Bi₂Zr₉N₆ [No. 162] by r2SCAN -> formation energy -1.3 eV per atom
Li₅MgNbP₄ [No. 59] by r2SCAN -> volume 19 Å³ per atom
Pa2GeSe [I41/amd] by r2SCAN+rVV10 -> volume 24 Å³ per atom
Sr₁₁Si₄O₁₉ [No. 119] by r2SCAN -> formation energy -3.1 eV per atom
Fe₄Ni₅P₄ [No. 87] by r2SCAN -> density 6.54 g/cm³, energy above competing phases 227 meV/atom, cohesive energy 4.47 eV/atom, states at Fermi level 0.50 per eV per atom
BiCdSbO₆ [No. 149] by HSE06 -> calculated least direct gap 2.70 eV, calculated band gap with spin-orbit coupling 2.38 eV, density 7.38 g/cm³, energy above competing phases 76 meV/atom
ordered Cd₀.₇₅Zn₀.₂₅P₂ [No. 4] by r2SCAN -> calculated band gap 1.6 eV
MnFe [No. 51] by r2SCAN -> energy of the cheapest swap of two unlike atoms 0.35 eV
NaGaTe2 [I-42d] by r2SCAN+rVV10 -> volume 33 Å³ per atom
Y4GeS4 [C2/m] by r2SCAN -> shear modulus 38 GPa, Young's modulus 95 GPa
claudetite (As2O3) [P21/c] by r2SCAN+D4 -> bulk modulus 20 GPa; vs experiment: bulk modulus 15.4 GPa (fitted together with its high-pressure forms, by compression)
Ba₄Pb₂CuTi₄TaNb₂O₂₂ [No. 123] by r2SCAN -> density 6.33 g/cm³, energy above competing phases 42 meV/atom, cohesive energy 6.25 eV/atom
hexagonal RhB by r2SCAN -> formation energy -0.4 eV per atom
Li3Mg2NbO6 [C2/m], neutral O vacancy by HSE06 -> change of the net moment by a vacancy 0.00 μB
Zn2SeS [Pna21] by the study of doping limits (r2SCAN, against HSE06's band edges) -> p-type doping limit above the valence-band top -0.43 eV, n-type doping limit below the conduction-band bottom 0.07 eV
Cu₂Cd₄ZnInS₈ [No. 111] by r2SCAN -> bulk modulus 67 GPa